First-principles data

## Na2PdCl4 (P4/ncc, tetragonal)
r²SCAN results
crystal density: 2.85 g/cm3
energy above the convex hull of competing phases: -2 meV atom⁻¹
energy of cohesion: 3.12 eV/atom

## AgCr2S3Cl (R-3m, rhombohedral)
PBE results
crystal density: 4.16 g/cm3
energy above the convex hull of competing phases: 74 meV atom⁻¹
energy of cohesion: 3.68 eV/atom

## KBiP2S6 (P21)
r²SCAN results
mean atomic volume: 25 Å³/atom
experiment: volume = 24.25 Å³/atom (293 K, diffraction)

## Zr2NiAl4Si2 (I4/mmm, tetragonal)
PBE results
net magnetic moment μ: 0.0 Bohr magnetons per atom

## Be2GaAlO5 (C2, monoclinic)
r²SCAN results
net magnetic moment μ: 0.0 Bohr magnetons per atom

## NaCaP (F-43m, cubic)
r2SCANh results
net magnetic moment μ: 0.0 Bohr magnetons per atom

## SbBO3 (Pbcm, orthorhombic)
r2SCAN+rVV10 results
calculated electronic band gap: 2.9 eV

## NaNi2TeO6 (P1, triclinic)
r2SCAN+rVV10 results
mean atomic volume: 11 Å³/atom

## LiCuF6 (Fm-3m), no spin
r²SCAN results
crystal density: 2.88 g/cm3
energy of cohesion: 2.84 eV/atom

## Lu3TaO7 (Amm2, orthorhombic)
HSE06 results
calculated electronic band gap: 4.8 eV

## CaFeF5 (C2/c, monoclinic)
r2SCAN+U+rVV10 results
calculated smallest direct band-gap energy Eg,dir: 3.65 eV

## NiPd2Pt (I4/mmm, tetragonal)
PBE results
maximum local magnetic moment: 0.89 μB
μ_0M_s: 0.39 T
magnitude of the spin polarization at the Fermi level: 68 %
E(lowest non-FM order) − E(FM): 75 meV per magnetic atom

## HfCrSi (Pnma)
r²SCAN results
incompressibility: 134 GPa

## TlBiPo2 (P63/mmc, hexagonal)
r2SCAN+rVV10 results
crystal density: 9.35 g/cm3
energy above the convex hull of competing phases: 12 meV atom⁻¹
energy of cohesion: 2.66 eV/atom

## Lu2CrFeSi4 (Amm2)
r²SCAN results
E_f: -0.5 eV/atom

## Gd2Co2GeC (Immm, orthorhombic)
r²SCAN results
remark: the magnetic order is undecided
maximum local magnetic moment: 7.03 μB
μ_0M_s: 0.00 T
magnitude of the spin polarization at the Fermi level: 0.0 %
E(lowest non-FM order) − E(FM): -2 meV per magnetic atom

## Sc3BeZn2Al3 (C2/m)
r²SCAN results
E_f: -0.4 eV/atom

## LaFeZn4 (P63/mmc, hexagonal)
r²SCAN results
maximum local magnetic moment: 2.87 μB
μ_0M_s: 0.00 T
magnitude of the spin polarization at the Fermi level: 0.0 %
E(lowest non-FM order) − E(FM): -7 meV per magnetic atom

## NiPdTe (Pnma)
r²SCAN results
incompressibility: 129 GPa

## (H3O)IO3 (R3c, rhombohedral)
r2SCAN+D4 results
crystal density: 3.87 g/cm3
energy above the convex hull of competing phases: 7 meV atom⁻¹

## Ag2PbO2 (C2/c, monoclinic)
HSE06 results
calculated electronic band gap: 2.1 eV

## MnSnO3 (R3c)
r2SCAN+rVV10 results
net magnetic moment μ: 0.0 Bohr magnetons per atom

## V3AsN (Cmcm)
PBE results
mean atomic volume: 12 Å³/atom

## wurtzite-derived ZnTiN2
HSE06 results
calculated electronic band gap: 3.5 eV